Calculated properties

Ca<sub>3</sub>Ni<sub>4</sub>Si<sub>4</sub>N<sub>3</sub> (I4/mmm) was studied in r2SCAN (remark: metallic, and in good metals electrons carry most of the heat), where its bulk over shear modulus equals 2.15, its longitudinal sound speed equals 6.99 km/s, its transverse sound speed equals 3.74 km/s, its mean sound speed equals 4.18 km/s, its Debye temperature equals 519 K and its minimum lattice thermal conductivity equals 1.4 W/(m K).
kesterite AgCuZnSnSe<sub>4</sub> was studied in r²SCAN+rVV10, where its bulk over shear modulus equals 3.11, its longitudinal sound speed equals 3.93 km/s, its transverse sound speed equals 1.86 km/s, its mean sound speed equals 2.10 km/s, its Debye temperature equals 216 K and its minimum lattice thermal conductivity equals 0.51 W/(m K).
Bi-II was studied in r²SCAN+rVV10, where its volume equals 33.1 Å³/atom. Experiment gives Bi (R-3m) a volume of 35.38 Å³/atom (diffraction).
Within r2SCAN, Nb<sub>5</sub>B<sub>2</sub>As (I4/mcm) is found to have a states at the Fermi level per eV per atom of its element (Nb 4d) of 0.35, a states at the Fermi level per eV per atom of its element (B 2p) of 0.052, a states at the Fermi level per eV per atom of its element (As 4s) of 0.006 and a states at the Fermi level per eV per atom of its element (As 4p) of 0.024.
Within r2SCAN, La<sub>3</sub>CuGeS<sub>7</sub> (P6<sub>3</sub>) is found to have an electrons per atom (filled shells, La 5d) of 1.7, an electrons per atom (filled shells, La 4f) of 0.2, a band centre from the valence band top (filled shells, La 4f) of -1.57 eV, an electrons per atom (filled shells, Cu 3d) of 9.7, a band centre from the valence band top (filled shells, Cu 3d) of -1.50 eV and an electrons per atom (filled shells, Ge 4s) of 1.2.
Na<sub>5</sub>Bi(P<sub>2</sub>O<sub>7</sub>)<sub>2</sub> (P-1) was studied in r²SCAN shifted to the HSE06 gap + SOC, where its refractive index at long wavelengths equals 1.66, its electronic permittivity equals 2.75, its refractive index at 589 nm equals 1.68, its birefringence at long wavelengths equals 0.029, its birefringence at 589 nm equals 0.033 and its Abbe number equals 42.
Zr<sub>5</sub>Fe<sub>4</sub>Pd (P4/mmm) was studied in r2SCAN, where its largest spin moment within a sphere equals 2.05 μB.
Y<sub>2</sub>Bi<sub>2</sub>O<sub>7</sub> (Cm) was studied in r2SCAN, where its mean Bader charge (Y) equals 2.26 e, its mean Bader charge (Bi) equals 2.20 e and its mean Bader charge (O) equals -1.27 e.
LiCaSb (Pnma) was studied in r2SCAN, where its bulk over shear modulus equals 1.29, its longitudinal sound speed equals 4.51 km/s, its transverse sound speed equals 2.78 km/s, its mean sound speed equals 3.07 km/s, its Debye temperature equals 314 K and its minimum lattice thermal conductivity equals 0.66 W/(m K).
Pd<sub>8</sub>Bi<sub>2</sub>S (Immm) was studied in r2SCAN, where its formation energy equals -0.20 eV/atom.
Within r²SCAN+rVV10, KLiPbCl<sub>4</sub> (P2<sub>1</sub>/m) is found to have a distance to the next valence band of 0.00 eV.
BiB<sub>3</sub>S<sub>6</sub> (P1) was studied in r2SCAN, where its shear modulus equals 33.4 GPa, its Young's modulus equals 80.5 GPa, its Poisson ratio equals 0.21, its density equals 4.11 g/cm³, its hydrostatic bulk modulus equals 45.3 GPa and its universal anisotropy index equals 2.8.
Within r2SCAN, RbNa<sub>2</sub>GaO<sub>3</sub> (Cmcm) is found to have an electrons per atom (filled shells, O 2p) of 5.2 and a band centre from the valence band top (filled shells, O 2p) of -1.12 eV.
Within r²SCAN+rVV10, Fr<sub>2</sub>GeP<sub>2</sub> (Ibam) is found to have an electrons per atom (filled shells, Ge 4s) of 1.3, a band centre from the valence band top (filled shells, Ge 4s) of -9.34 eV, an electrons per atom (filled shells, Ge 4p) of 2.5, an electrons per atom (filled shells, P 3p) of 4.1 and a band centre from the valence band top (filled shells, P 3p) of -1.93 eV.
Zr<sub>2</sub>InC MAX phase was studied in r2SCAN, where its mean Bader charge (Zr) equals 1.60 e, its mean Bader charge (In) equals -0.96 e and its mean Bader charge (C) equals -2.24 e.
LuInO3 (P63cm) was studied in r2SCAN, where its r2SCAN gap without the coupling equals 2.29 eV.
C<sub>7</sub>H<sub>15</sub>NO<sub>10</sub>Zn (P-1) was studied in r²SCAN + SOC, where its valence spin splitting equals 0.00 meV, its valence spin splitting coefficient α equals 0.00 eV Å, its conduction spin splitting equals 0.00 meV and its conduction spin splitting coefficient α equals 0.00 eV Å.
Within r2SCAN, Ca2Zn6Al (P-3m1) is found to have an interband ε2 (3 eV) of 8.7 and an interband ε2 (5 eV) of 3.9.
Cu<sub>5</sub>In (C2/m) was studied in r2SCAN, where its electrons per atom (filled shells, Cu 3d) equals 9.8, its band centre from the Fermi level (filled shells, Cu 3d) equals -3.14 eV, its electrons per atom (filled shells, In 5s) equals 1.3, its band centre from the Fermi level (filled shells, In 5s) equals -6.55 eV, its electrons per atom (filled shells, In 5p) equals 2.8 and its band centre from the Fermi level (filled shells, In 5p) equals -3.94 eV.
Y5Si2Se2 (Cmce) was studied in r2SCAN, where its states at the Fermi level per eV per atom of its element (Y 4d) equals 0.96, its states at the Fermi level per eV per atom of its element (Si 3p) equals 0.12 and its states at the Fermi level per eV per atom of its element (Se 4p) equals 0.053.
Hf6FeSn2 (P-62m) was studied in r2SCAN, where its plasma frequency equals 3.76 eV, its rms Fermi velocity equals 3.91 ×10⁵ m/s, its resistivity times mean free path equals 14.7 ×10⁻¹⁶ Ω m², its lowest plasma frequency equals 1.99 eV, its highest plasma frequency equals 5.87 eV and its resistivity times mean free path along best axis equals 6.48 ×10⁻¹⁶ Ω m².
BaCu(TeO<sub>3</sub>)<sub>2</sub> (C2/c) was studied in r²SCAN+U, where its field gradient Vzz (Ba) equals 4.76 ×10²¹ V/m², its field gradient's asymmetry (Ba) equals 0.66, its quadrupole coupling size (Ba) equals 27.2 MHz, its highest NQR line (Ba) equals 14.5 MHz, its field gradient Vzz (Cu) equals -7.18 ×10²¹ V/m² and its field gradient's asymmetry (Cu) equals 0.14.
Within r2SCAN, Zr<sub>2</sub>CuAu (P4mm) is found to have a bulk modulus of 131 GPa.
Within r²SCAN+U, FeSbO<sub>4</sub> (I-4m2) is found to have a mean Bader charge (Fe) of 1.95 e, a mean Bader charge (Sb) of 3.13 e and a mean Bader charge (O) of -1.27 e.